First-principles data

| Compound | Space group | System | Theory | Result | experiment |
|---|---|---|---|---|---|
| AuCo<sub>4</sub>In<sub>3</sub> | P-6m2, #187 | at p = 2.5 GPa | PBEsol | density of states within about 0.2 eV of the Fermi level 1.021 states/eV per atom; spin polarisation near the Fermi level -63.60 %; largest spin moment on one atom 1.871 μB | - |
| Sr | Fm-3m, #225 | - | PBE+SOC | calculated band gap 0.0 eV | band gap = 0 eV (a metal, no gap) |
| TiPt3S6Se2 | P3m1 | - | PBE+D3(BJ) | density 7.357 g/cm³; mean distance to the nearest neighbour 2.428 Å; lattice constant a 3.580 Å; lattice constant c 20.00 Å; mean distance from the Ti site to its 6 nearest neighbours 2.464 Å | - |
| Sn<sub>2</sub>BiTaO<sub>6</sub> | Fm-3m, #225 | - | PBEsol | volume 15 Å³/atom | - |